First-principles data

Compound  Space group  Case  Method  Remark  Result  experiment
full-Heusler ZrCo2Ga  Fm-3m  -  DFT (PBEsol)  -  lattice parameter a 5.977 Å; density 8.674 g/cm^3; average nearest-neighbour interatomic distance 2.588 Å  -
monoclinic La4AgAuSi4  Cm, #8  -  DFT (PBEsol)  -  lattice parameter a 11.12 Å; length of lattice vector b 4.367 Å; unit-cell parameter c 11.03 Å; density 6.921 g/cm^3; average nearest-neighbour interatomic distance 2.724 Å; angle β between the conventional lattice vectors a and c 119.3 deg  -
Pb2SnCdTe4  R-3m  -  r2SCAN meta-GGA  -  lattice parameter a 4.512 Å; unit-cell parameter c 44.15 Å; density 7.397 g/cm^3; average nearest-neighbour interatomic distance 3.160 Å  -
orthorhombic Hf2ZnC  Cmcm, #63  -  r2SCAN meta-GGA  -  lattice parameter a 3.252 Å; length of lattice vector b 17.08 Å; unit-cell parameter c 4.489 Å; density 11.57 g/cm^3; average nearest-neighbour interatomic distance 2.342 Å  -
triclinic C10H12N2O8S2  P-1, #2  -  HSE06+D3  -  lattice parameter a 6.743 Å; length of lattice vector b 7.041 Å; unit-cell parameter c 7.955 Å; density 1.668 g/cm^3; average nearest-neighbour interatomic distance 1.179 Å; shortest H nearest-neighbour distance 1.037 Å  -
Sb3Ga3N5As  P3m1  +1% biaxial strain in the (0001) plane  r2SCAN+D3(BJ)  -  lattice parameter a 3.276 Å; unit-cell parameter c 22.79 Å; density 5.639 g/cm^3; average nearest-neighbour interatomic distance 2.055 Å; shortest Sb nearest-neighbour distance 2.145 Å; distance from antimony to the furthest atom in its first coordination sphere 2.251 Å  -
monoclinic Sn3Ge3Se2Te4  Cm, #8  -  r2SCAN+rVV10  -  lattice parameter a 21.99 Å; length of lattice vector b 4.239 Å; unit-cell parameter c 7.672 Å; density 6.093 g/cm^3; average nearest-neighbour interatomic distance 2.841 Å; angle β between the conventional lattice vectors a and c 108.8 deg  -
orthorhombic Y2FeC  Immm, #71  spin polarization neglected  DFT (PBEsol)  -  lattice parameter a 3.484 Å; length of lattice vector b 3.637 Å; density 5.060 g/cm^3; average nearest-neighbour interatomic distance 2.106 Å  -
rhombohedral MgBi2Te4  R-3m, #166  -  r2SCAN+D3(BJ)  -  lattice parameter a 4.343 Å; unit-cell parameter c 41.65 Å; density 6.975 g/cm^3; average nearest-neighbour interatomic distance 3.012 Å  -
1T-NbS2  -  uniaxial strain ε = +2.4% along [1-100]  r2SCAN+D3(BJ)  -  lattice parameter a 3.421 Å; unit-cell parameter c 5.842 Å; density 4.470 g/cm^3; average nearest-neighbour interatomic distance 2.473 Å; shortest S nearest-neighbour distance 2.473 Å; distance from sulfur to the furthest atom in its first coordination sphere 2.484 Å  NbS2 (P-3m1): a = 3.42, c = 5.938 Å (film, 293 K, synchrotron powder XRD); unstrained NbS2 (phase not stated): density = 4.4 g/cm³
monoclinic MoSe2  P21/m, #11  (001) plane strained biaxially by -2.4%  r2SCAN+D3(BJ)  -  lattice parameter a 5.795 Å; length of lattice vector b 3.205 Å; unit-cell parameter c 6.715 Å; density 6.766 g/cm^3; average nearest-neighbour interatomic distance 2.521 Å; shortest Se nearest-neighbour distance 2.488 Å  unstrained MoSe2 (2H, P63/mmc): density = 6.9 g/cm³
TaSn2Se6  C2/m  -  r2SCAN+D3(BJ)  -  lattice parameter a 16.95 Å; length of lattice vector b 3.694 Å; unit-cell parameter c 7.609 Å; density 6.367 g/cm^3; average nearest-neighbour interatomic distance 2.632 Å; angle β between the conventional lattice vectors a and c 102.4 deg  -
cubic V  Im-3m, #229  (111) plane strained biaxially by +2%  r2SCAN meta-GGA  -  lattice parameter a 2.983 Å; density 6.392 g/cm^3; average nearest-neighbour interatomic distance 2.475 Å; shortest V nearest-neighbour distance 2.475 Å; distance from vanadium to the furthest atom in its first coordination sphere 2.618 Å; perpendicular strain ε_⊥ along the (111) normal -4.199 %  unstrained V (Im-3m): density = 6.1 g/cm³ (293 K); unstrained V (bcc, Im-3m): a = 3.039 Å
orthorhombic Cr3Au5  Cmmm, #65  under an applied pressure of 2 GPa  DFT (PBEsol)  not the ground state  lattice parameter a 7.156 Å; length of lattice vector b 8.432 Å; unit-cell parameter c 4.271 Å; density 14.70 g/cm^3; average nearest-neighbour interatomic distance 2.726 Å; shortest Cr nearest-neighbour distance 2.661 Å  -
orthorhombic Ge2N2O  Imm2, #44  (100) plane strained biaxially by +1%  DFT (PBEsol)  -  lattice parameter a 3.066 Å; length of lattice vector b 9.324 Å; unit-cell parameter c 4.927 Å; density 4.463 g/cm^3; average nearest-neighbour interatomic distance 1.795 Å; shortest O nearest-neighbour distance 1.770 Å  -
rhombohedral Pd3Cu2In2  R-3m, #166  (0001) plane strained biaxially by +1%  r2SCAN meta-GGA  -  lattice parameter a 4.519 Å; unit-cell parameter c 19.05 Å; density 9.998 g/cm^3; average nearest-neighbour interatomic distance 2.595 Å; shortest In nearest-neighbour distance 2.645 Å; distance from indium to the furthest atom in its first coordination sphere 3.365 Å  -